Simulation summary

| Compound | Space group | Theory | Remark | Calculated band gap [eV] | experiment |
|---|---|---|---|---|---|
| Ba2BiSbO6 | Fm-3m | GW (G₀W₀@r²SCAN) | - | 3.15 | - |
| La2Rh3AgSn4 | P-4m2 | HSE06 hybrid DFT | - | 0.00 | - |
| Cu2FeIrO4 | P-3m1 | r²SCAN+U | - | 0.75 | - |
| NaAg2BiO4 | P4/nmm | HSE06 hybrid DFT | - | 0.00 | - |
| C5H11NO5 | Cc | HSE06 hybrid DFT | - | 6.93 | - |
| TaAg2Au8 | Immm | r2SCAN meta-GGA | - | 0.00 | - |
| LiTlMnI4 | I-4 | HSE06 hybrid DFT | - | 3.81 | - |
| UBr2Cl2 | C2/m | r²SCAN+rVV10 | - | 0.92 | - |
| NaCeAu2P2 | P-3m1 | HSE06 hybrid DFT | - | 0.00 | - |
| ScSb | P6_3/mmc | HSE06 hybrid DFT | - | 0.00 | - |
| La2O | P4/mmm | HSE06 hybrid DFT | - | 0.00 | - |
| MgMn5O9F | P1 | r²SCAN+U | - | 1.63 | - |
| YCoBr | P-3m1 | r²SCAN+rVV10 | - | 0.00 | - |
| LiGdSi | P-62m | HSE06 hybrid DFT | - | 0.00 | - |
| Nd4PdO7 | P-1 | HSE06 hybrid DFT | 4f levels left out | 2.67 | - |
| CsGdZnTe3 | Cmcm | HSE06 hybrid DFT | - | 2.11 | band gap = 2.13 eV (single crystal, single-crystal optical absorption) |
| Fr2KInAs2 | Ibam | r²SCAN+rVV10 | - | 0.81 | - |
| PtAsBr | P4_2/mmc | r²SCAN+rVV10 | - | 0.00 | - |
| GaCrO3 | C2/c | HSE06 hybrid DFT | - | 4.65 | - |
| La5Se6 | C2/m | r²SCAN+rVV10 | - | 0.00 | - |
| Sc2Se | Pnma | HSE06 hybrid DFT | - | 0.00 | - |
| Tl2Pb2Se3 | C2/m | HSE06 hybrid DFT | - | 0.65 | - |
| Hf2TaPt9 | P4/mmm | r2SCAN meta-GGA | - | 0.00 | - |
| LiInThCl6 | P-31c | HSE06 hybrid DFT | - | 4.30 | - |